DFT results

We ran r2SCAN+rVV10 on ordered TlI0.5Cl0.5 (I-4m2) and found that its ρ_calc is 6.96 g/cc, its energy relative to the most stable decomposition products is 35 meV per atom and its cohesion energy is 2.78 eV/atom. We ran r2SCAN on Al2CN (P-4m2) and found that its bulk elastic modulus is 176 GPa. When Ba12Hf6Zr5TiO36 (C2/m) is calculated with r2SCAN, the ε∞ is 4.51, the lowest optical phonon frequency is 75 1/cm and the highest phonon frequency at Γ with the non-analytical term correction is 803 1/cm. We ran r2SCAN on beta-B2O3 and found that its average volume per atom is 7 Å^3/atom. As measured, B2O3 (P3121) has a volume of 9.05 Å³/atom (diffraction). We ran r2SCAN on Ru3IrSb9Te3 (R3) and found that its ρ_calc is 8.07 g/cc, its energy relative to the most stable decomposition products is 3 meV per atom and its cohesion energy is 3.82 eV/atom. We ran r2SCAN on Mn3Ni2Rh (P-3m1) and found that its calculated Eg is 0.0 eV. When spinel MnFe2O4 (Fd-3m) is calculated with r2SCAN+U, the ρ_calc is 4.93 g/cc and the energy relative to the most stable decomposition products is -39 meV per atom. In experiments on MnFe2O4 (Fd-3m), the density is 4.99 g/cm³ (polycrystal, X-ray density). We ran r2SCANh on Sn3GeS4 (R3) (remark: without LO-TO splitting) and found that its highest optical phonon frequency at Γ is 306 1/cm. When Ag2MgSiSe4 (I-42m) is calculated with phonons at Γ and the response to a field (r2SCAN+rVV10), the relative permittivity εr (static, AMSET input) is 8.5 and the effective polar-optical-phonon (POP) energy is 32 meV. We ran Eliashberg theory (on r2SCAN's linear response, with PBEsol's spin-orbit correction) on Mo2Ir3B5 (Imm2) and found that its r2SCAN electronic specific heat coefficient γ, including any spin-orbit correction is 11.11 mJ/(mol K²), its anisotropic Migdal–Eliashberg critical temperature Tc (r²SCAN, SOC-corrected where applicable) is 0.4 K, its total EPC strength is 0.38, its Tc (isotropic Migdal–Eliashberg) is 0.3 K, its clean-limit λL (r2SCAN, SOC-corrected where applicable) is 59 nm and its superconducting coherence length in the clean limit is 1409 nm. We ran HSE06, intrinsic part, bands filled at 300 K on mitrofanovite Pt3Te4 (R-3m) and found that its intrinsic spin Hall conductivity calculated with HSE06 is 117 ħ/e S/cm and its HSE06 spin Hall conductivity with spin polarization parallel to the spin current is 109 ħ/e S/cm. We ran HSE06 on Ca6CeO8 (Fm-3m) and found that its calculated Eg is 4.8 eV. When CeOBr2 (P63/mmc) is calculated with strained cells' stresses (r2SCAN+rVV10), the longitudinal elastic modulus (AMSET input) is 68 GPa. When Th2NpO6 (P-3m1) is calculated with r2SCAN+U, the ρ_calc is 10.33 g/cc and the energy relative to the most stable decomposition products is 8 meV per atom. When Pt3Te2 (C2/m) is calculated with r2SCAN+D4, the G is 25 GPa and the Young's modulus is 65 GPa. We ran r2SCAN+D4 on WSeS (Pnnm) and found that its average volume per atom is 20 Å^3/atom. We ran r2SCAN+D4 on TmOBr (R-3m) (temperature: 300) and found that its directionally averaged lattice thermal conductivity κl at room temperature for a monoisotopic composition (Peierls–Boltzmann equation, r2SCAN) is 11.89 W/m·K, its four-phonon scattering rate of heat-carrying phonons normalized to their total rate at room temperature (Boltzmann equation, r2SCAN functional) is 7.0 % and its mean free path above which phonons carry half of the heat at room temperature (Boltzmann transport, r²SCAN) is 43.0 nm. When Ba3BN3 (Cmcm) (temperature: 900, bands: hse06, doping: 19) is calculated with Boltzmann transport with scattering in proportion to the density of states (r2SCAN's bands fitted to HSE06's, with spin-orbit coupling), the S (ne = 10¹⁹ cm⁻³, T = 900 K, τ⁻¹ ∝ DOS) is -399 uV/K and the Seebeck coefficient at 900 K and a hole concentration of 10¹⁹ cm⁻³ (scattering rate proportional to the DOS) is 484 uV/K. When Sr2AuSb (Fm-3m) is calculated with r2SCAN, the G is 24 GPa and the Young's modulus is 60 GPa. We ran Boltzmann equation in PET-MAD, on a structure that the potential relaxed and DFT didn't on Cs2InGaTe4 (C2/c) (temperature: 300) and found that its orientationally averaged κph at room temperature from the BTE with MLIP force constants is 0.25 W/m·K, its lattice thermal conductivity along the most conductive direction at room temperature from the Boltzmann transport equation with a machine-learned potential is 0.29 W/m·K, its lowest directional lattice thermal conductivity at room temperature from the Boltzmann transport equation with a machine-learning interatomic potential is 0.17 W/m·K, its ratio of maximum to minimum directional lattice thermal conductivity at room temperature from the Boltzmann transport equation with a machine learning interatomic potential is 1.68, its MLIP-BTE average κ_lat at room temperature with no isotope scattering is 0.25 W/m·K and its mean relative phonon linewidth at room temperature (BTE, machine-learning potential) is 5.81 %. We ran HSE06 on Zn2P2O7 (P-1) and found that its calculated Eg is 6.0 eV. When BeHfTe (Cmcm) is calculated with linear response in r2SCAN, the total EPC strength is 0.24. When Bi2OSe2 (P4/nmm) is calculated with optB86b-vdW, the ρ_calc is 8.12 g/cc and the energy relative to the most stable decomposition products is 36 meV per atom. We ran a thermal average over PBEsol's bands (fitted to HSE06's) on In2S3 (R-3c) and found that its HSE06 conductivity effective mass of electrons is 0.117 m_e. When ordered Hf0.5Zr0.5O2 (Cmmm) (temperature: 300, grain: 20, mass of: Hf, mass: 118.7) is calculated with Boltzmann equation in r2SCAN, with Hf's mass set to 118.7, the orientation-averaged phonon thermal conductivity at room temperature from the Boltzmann transport equation using r²SCAN and a modified mass for one element is 20.62 W/m·K, the largest principal value of the r2SCAN BTE lattice thermal conductivity tensor at room temperature with the mass of one element artificially altered is 27.99 W/m·K, the lattice thermal conductivity along the least conductive direction at room temperature (BTE, r2SCAN, one element's atomic mass modified) is 16.74 W/m·K, the κL,max/κL,min at room temperature (r²SCAN, BTE, mass of one element modified) is 1.67, the isotopically pure average lattice thermal conductivity at room temperature (r2SCAN, BTE, one element's mass changed) is 20.83 W/m·K and the average frequency-normalised phonon broadening at room temperature from Boltzmann transport in r2SCAN with a modified mass for one element is 1.78 %. When ZnInAl3As4Se (R3m) (temperature: 300) is calculated with Boltzmann equation in PET-MAD, on a structure that the potential relaxed and DFT didn't, the orientationally averaged κph at room temperature from the BTE with MLIP force constants is 15.78 W/m·K, the lattice thermal conductivity along the most conductive direction at room temperature from the Boltzmann transport equation with a machine-learned potential is 19.53 W/m·K, the lowest directional lattice thermal conductivity at room temperature from the Boltzmann transport equation with a machine-learning interatomic potential is 8.28 W/m·K, the ratio of maximum to minimum directional lattice thermal conductivity at room temperature from the Boltzmann transport equation with a machine learning interatomic potential is 2.36, the MLIP-BTE average κ_lat at room temperature with no isotope scattering is 15.93 W/m·K and the mean relative phonon linewidth at room temperature (BTE, machine-learning potential) is 0.73 %. We ran r2SCAN+U on ZnFeO2 (Pmc21) and found that its formation enthalpy is -1.5 eV/atom. When NaTaO2 (P-6m2) (temperature: 300) is calculated with r2SCAN, the directionally averaged lattice thermal conductivity κl at room temperature for a monoisotopic composition (Peierls–Boltzmann equation, r2SCAN) is 40.42 W/m·K, the four-phonon scattering rate of heat-carrying phonons normalized to their total rate at room temperature (Boltzmann equation, r2SCAN functional) is 6.0 % and the mean free path above which phonons carry half of the heat at room temperature (Boltzmann transport, r²SCAN) is 61.5 nm. We ran r2SCAN on LiCu2Mn6Te9 (P3m1) (remark: the magnetic order is undecided) and found that its total magnetic moment per atom is 0.5 μ_B/atom. We ran r2SCAN on Mg2Al3Si5(215) surface (P4/mmm) (remark: perhaps lowered by a distortion) and found that its specific surface energy is 0.5 J/m2. We ran r2SCAN on BaMg2Cd4 (I4/mmm) and found that its ρ_calc is 5.99 g/cc, its energy relative to the most stable decomposition products is -6 meV per atom, its cohesion energy is 1.65 eV/atom and its density of states at the Fermi level is 0.32 per eV per atom. When YZrPd6 (Fm-3m) (pair: Y Zr) is calculated with a learned potential, in random cells that it relaxed and DFT didn't, the MLIP ordering energy (MLIP-relaxed cells, no DFT relaxation) is -5 meV per atom.